Simulation summary

With r²SCAN, we obtain for γ-MoNi3 (+2.4% biaxial strain in the (010) plane) a distance from Ni to its farthest first-shell neighbor of 2.616 Å and a lattice strain Δd/d_0 of the (010) planes of -1.579 %.
With PET-OMAD-S+D3(BJ) (machine-learned potential), we obtain for Ga4AlP5 [R3m] (+0.8% biaxial strain in the (0001) plane) a V/N of 19.9 A^3/atom.
Calculations on LaInHgS3 [Cmcm] (-1% uniaxial strain along [100]) with r²SCAN yield a hole conductivity effective mass (directional harmonic mean) of 0.495 m0, a strain-induced change in total energy of 0.301 meV/atom and a uniaxial tensile stress (negative in compression) of -0.310 GPa.
With r²SCAN, we obtain for Zr6CBi [R-3] a bulk modulus of 109 GPa.
With PBEsol, we obtain for monoclinic La4O7Pd [C2/m, #12] (-4.5% uniaxial strain along [100], other dimensions held) a hole conductivity effective mass (directional harmonic mean) of 1.883 m0, a strain-induced change in total energy of 27.49 meV/atom and a uniaxial tensile stress (negative in compression) of -13.37 GPa.
Calculations on hexagonal N2PbTi4Zn [P-6m2, #187] (+0.8% biaxial strain in the (0001) plane) with HSE06 yield a density of states within about 0.2 eV of the Fermi energy of 0.462 states/eV per atom, a strain-induced change in total energy of 1.775 meV/atom and a mean biaxial stress (tension positive) of 2.057 GPa.
With optB88-vdW, we obtain for rhombohedral HfI2O [R3m, #160] (at 0.5 GPa) a theoretical smallest direct gap of 1.068 eV.
With optB86b-vdW, we obtain for tetragonal Co2Nb2TiW [I4mm, #107] a density of states within about 0.4 eV of the Fermi energy of 1.123 states/eV per atom.
Calculations on tetragonal BiFeO3 (-1.2% uniaxial strain along [110]) with rev-vdW-DF2 yield a V/N of 13.1 A^3/atom. When unstrained BiFeO3 (R3c) is measured, the volume is 12.47 Å³/atom (295 K, diffraction).
With r²SCAN+SOC, we obtain for cubic Laves phase Al2U (+1.6% uniaxial strain along [001]) a net magnetic moment μ of 0.90 μ_B/atom.
Calculations on tetragonal CoMnRu2 [I4/mmm, #139] with PBEsol (remark: not the ground state) yield a lowest ω_opt(Γ) (< 0 if imaginary) of 163.2 cm^-1.
With PBEsol, we obtain for orthorhombic FeNi5Pd [Imm2, #44] a V/N of 11.2 A^3/atom.
Calculations on trigonal O6S2Zr [P-3m1, #164] with SevenNet-l3i5+D3(BJ) (machine-learned potential) yield a lowest ω_opt(Γ) (< 0 if imaginary) of -62.43 cm^-1.
Calculations on orthorhombic inverse perovskite Ca3OSi [Pnma, #62] (+1% biaxial strain in the (010) plane) with HSE06 yield a distance from O to its farthest first-shell neighbor of 2.390 Å and a lattice strain Δd/d_0 of the (010) planes of -0.446 %.
With PBEsol, we obtain for orthorhombic SiZr2 [Pnma, #62] a V/N of 19.1 A^3/atom. In the lab, SiZr2 (I4/mcm) shows a volume of 19.29 Å³/atom (diffraction).
Calculations on tetragonal CuMnZn6 [P4/mmm, #123] (+1% biaxial strain in the (001) plane) with PBEsol+SOC yield a density of states within about 0.2 eV of the Fermi energy of 0.332 states/eV per atom, a largest single-site spin moment (m_max) of 2.979 μB and a maximum absolute local orbital moment of 0.012 μB.